DFT results

According to r2SCAN, SmCrSe3 (space group Pnma, orthorhombic) has a mean atomic volume of 21.6 Å³/atom.
According to r2SCAN+rVV10, Mg3Ga2As4 (space group C2) has a ρ of 4.05 g/cm³, an E_compound − E_competing phases of 120 meV/atom and an atomization energy per atom of 3.15 eV per atom.
According to r2SCAN+rVV10, SrSbH (space group P2_1/m, monoclinic) has a DOS at the Fermi level of 0.133 per eV per atom.
According to a learned potential, Na3YF6 (space group R3, rhombohedral) has a MLIP-relaxed energy of the most stable alternative polymorph from a structure search relative to the MLIP-relaxed crystal of -20 meV/atom.
According to r2SCAN+rVV10, Ca2AcCu3O6 (space group P4/mmm) has a formation energy per atom of -2.16 eV per atom.
At the HSE06 level, CaBiBr2 (space group R-3m) shows a theoretical bandgap of 1.10 eV.
According to r2SCAN+rVV10, Tl2Cu2TiTe4 (space group C2/m, monoclinic) has a formation energy per atom of -0.42 eV per atom.
At the r2SCAN level, RbSbSiO5 (space group Pna2_1, orthorhombic) shows a maximum longitudinal piezoelectric constant e_33 of 0.54 C m⁻², a highest longitudinal piezoelectric charge constant of 3.1 pC/N, a largest g_33 over all crystal orientations of 39.5 mV m/N, a largest shear component of the piezoelectric tensor d_ij of 3.2 pC/N, a piezoelectric d coefficient for hydrostatic loading of 1.0 pC/N and a maximum thickness-mode coupling k_t² for longitudinal bulk acoustic waves of 1.7 %.
At the HSE06 level, SnTa2O6 (space group P-31m) shows a theoretical E_g^dir of 3.53 eV, a ρ of 7.48 g/cm³ and an E_compound − E_competing phases of 70 meV/atom.
According to r2SCAN, K2TeOF4 (space group Cmcm, orthorhombic) has a clamped-ion dielectric permittivity ε(∞) of 2.36.
According to r2SCAN, ScZrP2 (space group P4/mmm) has a minimum over directions of the r2SCAN phonon-limited resistivity ρ at room temperature of 15.73 μΩ cm, a ρ_max/ρ_min over crystal directions in r2SCAN of 1.31, an electrical resistivity due to phonon scattering at 77 K, calculated with Ziman's formula and the r2SCAN functional of 2.38 μΩ cm, a temperature coefficient of resistivity (TCR) due to electron-phonon scattering at room temperature, calculated with r2SCAN of 0.381 % per K, a Drude relaxation time at room temperature (r2SCAN) of 9.2 fs and an intraband plasma energy at the r2SCAN level of 5.33 eV.
According to r2SCAN+rVV10, ThSeS (space group Pnma, orthorhombic) has a magnetization M of 0.00 μB per atom.
According to DD-RSH-CAM with spin-orbit coupling, TlInCl2 (space group Fm-3m, cubic) has a theoretical bandgap of 2.33 eV.
At the rev-vdW-DF2 level, Na2ZrBr6 (space group P-31m) shows a mean atomic volume of 30.8 Å³/atom.
According to r2SCAN+rVV10, SrSnSe2 (space group P2_1/m, monoclinic) has a ρ of 5.18 g/cm³, an E_compound − E_competing phases of 41 meV/atom and an atomization energy per atom of 4.10 eV per atom.
According to r2SCAN, Pb2MgUO6 (space group R3, rhombohedral) has a mean atomic volume of 14.2 Å³/atom.
According to r2SCAN, Na2BeSiO4 (space group I-4, tetragonal) has a mean atomic volume of 10.5 Å³/atom. In experiments on Na2BeSiO4 (Pca21), the volume is 10.51 Å³/atom (diffraction).
According to r2SCAN+rVV10, Na2TeO3 (space group P21/c) has a formation energy per atom of -1.67 eV per atom. In the lab, it shows a formation enthalpy of -1003 kJ/mol.
According to r2SCAN, ScPd5H2 (space group Cmmm, orthorhombic) has a minimum over directions of the r2SCAN phonon-limited resistivity ρ at room temperature of 19.30 μΩ cm, a ρ_max/ρ_min over crystal directions in r2SCAN of 1.96, an electrical resistivity due to phonon scattering at 77 K, calculated with Ziman's formula and the r2SCAN functional of 2.32 μΩ cm, a phonon-limited temperature coefficient of resistivity α (300 K) of 0.434 % per K, a Drude relaxation time at room temperature (r2SCAN) of 12.3 fs and an intraband plasma energy at the r2SCAN level of 4.01 eV.
According to r2SCAN, AgBiHgI6 (space group R3, rhombohedral) has an electronic contribution to the dielectric constant from r2SCAN of 6.41.
According to r2SCAN+D4, SbF3 (space group Ama2, orthorhombic) has a mean atomic volume of 15.9 Å³/atom. As measured, it has a volume of 16.76 Å³/atom (diffraction).
According to PBEsol, NaHgBi (space group F-43m) has a phonon contribution to the resistivity at room temperature along the best-conducting axis, including spin-orbit effects of 32.06 μΩ cm, a maximum-to-minimum directional resistivity ratio including the spin-orbit interaction of 1, a phonon-limited resistivity at 77 K from the Ziman formula, including spin-orbit coupling of 7.13 μΩ cm, a temperature coefficient of the phonon-limited resistivity at room temperature with spin-orbit coupling of 0.34 % per K, a Drude scattering time τ at room temperature (with SOC) of 31.6 fs and a plasma frequency (PBEsol+SOC) of 2.20 eV.
At the r2SCAN+D4, for the best-conducting or the mean polarisation level, Bi2Ti2S5 (space group P-6m2, hexagonal) shows an E_pl of the lowest plasmon mode (best-conducting or average polarization) of 7.57 eV.
At the r2SCAN+rVV10 level, SnGe4Te5 (space group R3m, rhombohedral) shows a magnetization M of 0.00 μB per atom.
According to r2SCAN, YTh2Sb2Te (space group P3m1) has a magnetization M of 0.00 μB per atom.
According to PBEsol, HfNb4SnC4 (space group R-3m, rhombohedral) has a ρ of 9.08 g/cm³ and a DOS at the Fermi level of 0.34 per eV per atom.
At the a learned potential, on a structure that the potential relaxed and DFT didn't level, K2NaB3F12 (space group P2_13, cubic) shows an equilibrium volume V_0 from ML force field relaxation only (no DFT relaxation) of 15.80 Å³/atom.
At the the Bethe-Salpeter equation (on r2SCAN's bands) level, Hg2MoO2F4 (space group P1, triclinic) shows a S_1 exciton binding energy (BSE) of 0.873 eV, an energy offset ΔE of the lowest optically bright exciton from the lowest singlet state of 0.000 meV, an energy spacing from the lowest singlet exciton (S_1) to the first nondark one of 0.000 meV, a total oscillator strength per unit volume of the lowest-energy bright exciton of 0.12 per nm³, a f_osc (first bright exciton, optimal polarization) of 0.4 per nm³ and a singlet–triplet energy gap ΔE_ST of 174.5 meV.
At the DD-r2SCANH with spin-orbit coupling level, NaLiGa2Te4 (space group C2, monoclinic) shows a theoretical bandgap of 2.72 eV.
According to r2SCAN+rVV10, CsScH4 (space group P4/mmm, tetragonal) has a formation energy per atom of -0.37 eV per atom.
At the r2SCAN+rVV10 level, Pt4CuBi4 (space group P-6m2, hexagonal) shows a width of the spectral range with hyperbolic behavior of 0.00 eV, a CIELAB chroma C*_ab of 7, a lightness in CIE L*a*b* colour space of 83, an a* value of 1, a b* component in CIE L*a*b* color space of 7 and a smallest principal plasma frequency ħω_p of 4.88 eV.
According to HSE06, NiPtS2 (space group Pmmm, orthorhombic) has a theoretical E_g^dir of 1.15 eV.